Computed values

Hg$_{5}$Se$_{4}$S(11-20) (P3m1, trigonal) by r²SCAN+rVV10 => surface energy 0.25 J/m2
Ba$_{2}$Cu$_{3}$VS$_{6}$ (C2/c, monoclinic) by HSE06 hybrid DFT => calculated least direct gap 1.65 eV
KBaGa (P-3m1) by r²SCAN, from the optical spectrum => plasma energy of the free electrons 2.43 eV
CaF2 (Pnma) by rev-vdW-DF2 => volume 12.4 Å³/atom [measured: CaF2 (Fm-3m): volume 13.59 Å³/atom (diffraction)]
Ba$_{6}$Y$_{2}$Ga$_{4}$O$_{15}$(013) (P2/c, monoclinic) by r2SCAN meta-GGA => surface energy 1.04 J/m2
Cu$_{2}$BeSiTe$_{4}$ (I-4, tetragonal) by r2SCAN meta-GGA => calculated band gap 0.81 eV
Rb$_{3}$CuO$_{2}$(001) (P2$_{1}$/c, monoclinic) by r2SCAN meta-GGA => surface energy 0.27 J/m2
KTlBr$_{4}$ (Pnna, orthorhombic) by r²SCANh => electronic permittivity 3.18, lowest optical vibration at Γ 17 cm⁻¹, highest vibration at Γ, with the longitudinal shift 212 cm⁻¹